First-principles data

Within r²SCAN, Fr2NbSeCl5 in I4mm is found to have a volume of 33.6 Å^3/atom.
Within GGA-PBEsol, Hg2SnSiP4 in I-4 is found to have a volume of 22.9 Å^3/atom.
HfTe2S in P21/m was studied in rVV10, where its volume equals 26.4 Å^3/atom.
CuAu-ordered CuAlSe2 ([110] axis strained uniaxially by +0.8%) was studied in PET-MAD-S 1.6+D3(BJ) (machine-learned potential), where its volume equals 21.2 Å^3/atom. Experimentally, unstrained CuAlSe2 (I-42d) has a volume of 21.54 Å³/atom (diffraction).